Computed values

With GGA-PBEsol, we obtain for the (101) Mn₄FeAl₅ surface [P4/mmm, No. 123] (film thickness 11.0 Å) a specific surface energy of 2.35 J/m2. With GGA-PBEsol, we obtain for SrVP2O8 [C2/m] a highest spin magnetic moment among all atomic sites of 0.830 μB. Calculations on the (110) Si₂C surface [I4₁/amd, No. 141] (film thickness 6.9 Å) with GGA-PBEsol yield a work function of 5.09 eV. With GGA-PBEsol, we obtain for F substituting for O (site 2 of 2) in Cs4O5At [I4] (1 in 15) a ΔE_sub of -3.20 eV. Calculations on In substituting for Mg in BaMgGa [P4/nmm] (1 in 8) with GGA-PBEsol yield a ΔE_sub of -0.63 eV. Calculations on a neutral lattice vacancy (site 2 of 2) in I [P2/c, No. 13] (periodic cell with 32 atoms) with HISS yield a total magnetization of the cell of 1 μB and a highest spin magnetic moment among all atomic sites of 0.231 μB. With r2SCAN meta-GGA, we obtain for MgPt₄Ni₂Pd₂ [Imm2, No. 44] (remark: doubtful) a K_0 of 189 GPa. Calculations on a 2D sheet of Mo₂S₃Se [Pmc2₁, No. 26] (number of layers: 4) with rVV10 yield a cleaving energy of 0.51 J/m2. With r2SCAN+D3(BJ), we obtain for a 2D sheet of Nb₅Se₂ [I4/mmm, No. 139] (1L nanosheet) a heat of formation of -0.45 eV atom⁻¹. With Hartree-Fock, we obtain for huntite-type YAl₃B₄O₁₂ a theoretical maximum bandgap in the neighbourhood of the Fermi energy of 16.72 eV and a theoretical highest occupied to lowest unoccupied eigenvalue gap of 16.72 eV. When YAl3B4O12 (R32) is measured, the optical gap is 7.5 eV (ultraviolet transmission cutoff). Calculations on the (11-20) Ga₃Al₂P₄Sb surface [R3m, No. 160] (film thickness 7.9 Å) with GGA-PBEsol yield a specific surface energy of 0.73 J/m2. With HSE06 hybrid DFT, we obtain for In₄AlGaAs₄Sb₂ [C2/m, No. 12] (remark: doubtful: it includes the strain energy of another functional's geometry) a formation energy referenced to the P-3m1 phases of In₂AlAs₂Sb and In₂GaAs₂Sb of 0.065 meV/atom. Calculations on SrMnNiAs2 [I-4m2] with GGA-PBEsol yield a lowest optical-branch frequency at the BZ center (negative for an imaginary mode) of 95.05 cm-1. With r2SCAN meta-GGA, we obtain for SnGe₃ [C2, No. 5] an a of 13.17 angstrom, a lattice constant b of 5.898 angstrom and a c lattice constant of 8.363 angstrom. With GGA-PBEsol, we obtain for PbMn₂O₆ [P-31m, No. 162] (remark: not the ground state; without LO-TO splitting) a top zone-centre optical mode of 627 cm-1. Calculations on Pd replacing Ir (11-fold site) in Sc₂Hf₂Ir₃ [R-3m, No. 166] (1 in every 21 substituted) with r2SCAN+D3(BJ)-ATM+SOC (remark: doubtful: it includes the strain energy of another functional's geometry) yield a ΔE_sub of 0.91 eV. With PBEsol0, we obtain for Sr4NbSb3O14 [Cm] (remark: doubtful: it includes the strain energy of another functional's geometry) a formation energy referenced to the Cmc21 phases of Sr₂Nb₂O₇ and Sr₂Sb₂O₇ of -7.100 meV/atom. With MS1, we obtain for the (10-10) surface of ScRuIn [P-62m] (10.9 Å film) a near-Fermi-level density of states (DOS, window half-width ≈ 0.2 eV) of 0.676 states/eV per atom. Calculations on Fe5Co2Pt2Ni [P4mm] with MACE-MPA-0 (machine-learned potential) yield a mean atomic volume of 12.7 Å^3/atom. With r2SCAN+SOC, we obtain for the (0001) Au₃Sn₃Bi surface [R-3, No. 148] (film thickness 12.1 Å) a specific surface energy of 0.46 J/m2. With optB88-vdW, we obtain for the (100) marcasite FeS₂ surface [Pnnm, No. 58] (film thickness 8.8 Å) (remark: doubtful: it includes the strain energy of another functional's geometry) a specific surface energy of 2.10 J/m2. With HSE06 hybrid DFT, we obtain for SrCaIn₂Al₂Te₅Se₃ [P1, No. 1] a theoretical band-gap energy of 1.64 eV. With HSE12, we obtain for the (11-20) BaOsFeO₆ surface [P312, No. 149] (film thickness 7.6 Å) a net magnetization of 0.52 μ_B/atom. With r2SCAN meta-GGA, we obtain for LuVO₃ [Pnma, No. 62] a heat of formation of -3.28 eV atom⁻¹. With GGA-PBEsol, we obtain for a neutral Sc vacancy (site 2 of 2) in LaLuSc₂Se₆ [P3m1, No. 156] (periodic cell with 30 atoms) a total magnetization of the cell of 1.06 μB and a highest spin magnetic moment among all atomic sites of 0.091 μB. Calculations on the (010) Pb₅SnTe₆ surface [C2/m, No. 12] (film thickness 6.8 Å) with r2SCAN meta-GGA yield a specific surface energy of 0.47 J/m2. Calculations on a 2D sheet of TaMo₄Se₁₀ [P1, No. 1] (number of layers: 2) with r2SCAN+D3(BJ) yield a near-Fermi-level density of states (DOS, window half-width ≈ 0.2 eV) of 0.332 states/eV per atom. With HSE06 hybrid DFT, we obtain for Mn substituting for Ag in chalcopyrite AgGaS2 [I-42d] (1 in 8) (remark: doubtful: the moment doesn't fit the electron count, so bands are partly filled on this k-mesh) a theoretical maximum bandgap in the neighbourhood of the Fermi energy of 2.047 eV, a theoretical highest occupied to lowest unoccupied eigenvalue gap of 0.000 eV, a total magnetization of the cell of 4.25 μB and a highest spin magnetic moment among all atomic sites of 4.309 μB. In experiments on undoped AgGaS2 (I-42d), the band gap is 2.7 eV. With HSEsol, we obtain for the (100) Pd₅Sn surface [C2/m, No. 12] (film thickness 4.1 Å) a theoretical band-gap energy of 0.00 eV. Calculations on a 2D sheet of TlNbOBr₄ [C2, No. 5] (number of layers: 2) with HSE06 hybrid DFT yield a theoretical direct gap E_g,dir of 2.249 eV. Calculations on La2Ni3PdAu3 [Cm] with r2SCAN meta-GGA yield a heat of formation of -0.52 eV atom⁻¹. With r2SCAN meta-GGA, we obtain for Na2Sb2SeS3 [Pm] a conduction-band effective mass of 0.26 m₀.